First-principles data

- Al3PAs2 [I-4m2], -0.8% equibiaxial strain in (110): r2SCAN calculated bandgap 1.73 eV
- EuCuCoP2 [I-4m2]: PBEsol polycrystalline transverse sound velocity 3.168 km s⁻¹, Debye characteristic temperature from elastic data 429.9 K
- Ba2TiSnO6 [Fm-3m]: SevenNet-l3i5 (machine-learned potential) average volume per atom 13.9 A^3/atom
- AsFCl2 [Cm], at 6 GPa: r2SCAN+D3(BJ) average volume per atom 19.5 A^3/atom
- Nb2HfC3 [Immm]: PBEsol average volume per atom 11.4 A^3/atom
- ordered FrMnBr0.5Cl2.5 [Amm2], +1.6% uniaxial strain parallel to [100]: r2SCAN (remark: not the ground state) maximum local spin moment 4.564 μB, E_strained − E_unstrained 1.122 meV atom⁻¹, uniaxial stress σ (positive in tension) 0.726 GPa
- Nb4Au [I4/m]: HSE06 (remark: without LO-TO splitting) highest Γ-point phonon frequency 235 cm^-1
- CO2 [Pna21]: PBEsol Voigt–Reuss–Hill shear modulus 131.6 GPa, Young's modulus E in the Hill approximation 299.4 GPa, Voigt-Reuss-Hill Poisson ratio ν_VRH 0.138, longitudinal sound speed in the polycrystalline material 9.878 km s⁻¹, polycrystalline transverse sound velocity 6.404 km s⁻¹ [lab value: CO2 (Pa-3): Poisson's ratio 0.26 (80 K), longitudinal speed of sound 2.9 km/s (80 K, sound velocity measurement by Yamashita and Kato), transverse speed of sound 1.65 km/s (80 K, sound velocity measurement by Yamashita and Kato); CO2 (solid, Pa-3): Young's modulus 13.12 GPa (80 K)]
- Fe2Ga2S5 [P-3m1], -1.2% uniaxial strain parallel to [11-20]: rMS-RPBEl (remark: not the ground state) magnetization M 0.87 Bohr magnetons per atom
- CaCuP [P63/mmc]: r2SCAN (remark: without LO-TO splitting) highest Γ-point phonon frequency 301 cm^-1
- In2Al5As4Bi3 [R3m]: PBEsol average volume per atom 28.0 A^3/atom
- ZrSn5O3 [P31m]: r2SCAN average volume per atom 22.9 A^3/atom
- Ba2ZnH6 [P-3m1]: AFQMC atomization energy per atom 2.563 eV per atom
- BaPdGaSi2 [I4mm]: HSE06 E_f -0.54 eV per atom
- TaIrRhAl [I-4m2]: HSE06 average volume per atom 14.7 A^3/atom
- ordered PdGe0.4Si0.6 [P4/mmm]: LDA (remark: doubtful: it includes the strain energy of another functional's geometry) E_f -0.33 eV per atom
- Hg2As3Br [C2/c]: HSE06 calculated smallest direct gap 1.846 eV
- ordered Hg0.4Zn0.6S0.4Te0.6 [Imm2]: HSE06 calculated smallest direct gap 0.703 eV, reciprocal of the direction-averaged inverse hole effective mass 0.212 m_e
- scheelite-type CaMoO4 [I41/a]: vdW-DF-C09 average volume per atom 12.7 A^3/atom [lab value: volume 12.99 Å³/atom (298 K, diffraction)]
- LiFeF4 [Cmmm]: MACE-MPA-0 (machine-learned potential) K0 36 GPa
- D03 Fe3Ga [Fm-3m]: AM05+SOC (remark: doubtful) mean density of states in a window of roughly ±0.2 eV centred on EF 0.812 states/eV per atom, maximum local spin moment 2.377 μB, magnitude of the largest atomic orbital magnetic moment 0.067 μB [lab value: ordered moment 2.18 μB (for Fe, 298 K, site D)]
- Pd2Te2IBr3 [Pm]: GAM (remark: doubtful: the gap is so narrow that the bands may be crossed or inverted) calculated bandgap 0.12 eV
- AgInGeTe2S2 [C2]: RPA@r2SCAN (remark: doubtful: it includes the strain energy of another functional's geometry) E_f -0.36 eV per atom
- YNi3Cu2 [P6/mmm], ε_biax = +1.5% in the (0001) plane, all other strains zero: HSE06 (remark: without LO-TO splitting) highest Γ-point phonon frequency 290 cm^-1
- Pb5Sn3 [R3m]: SevenNet-l3i5 (machine-learned potential) average volume per atom 42.2 A^3/atom
- BaMgB2O5 [C2], -1% equibiaxial strain in (100): AK13 calculated smallest direct gap 7.028 eV
- CaAg4P2 [Cmmm]: r2SCAN lowest ω_opt(Γ) (< 0 if imaginary) 71.66 cm^-1
- WMoRuCu [Pmm2]: LDA E_f 0.16 eV per atom
- Zr2N2Se [P63/mmc]: PET-OMAD-S+D3(BJ) (machine-learned potential) lowest ω_opt(Γ) (< 0 if imaginary) 78.87 cm^-1
- Hf3TiPd2 [P4mm]: PBEsol mean density of states in a window of roughly ±0.2 eV centred on EF 0.656 states/eV per atom, Voigt–Reuss–Hill shear modulus 62.58 GPa, Young's modulus E in the Hill approximation 164.8 GPa, elastic modulus C11 237.1 GPa, elastic modulus C12 97.16 GPa, elastic modulus C13 126.0 GPa
- Al2GeSe [I-42d]: LDA Debye characteristic temperature from elastic data 353.5 K
- NaYIn2I6 [R3]: SevenNet-0 (machine-learned potential) K0 13 GPa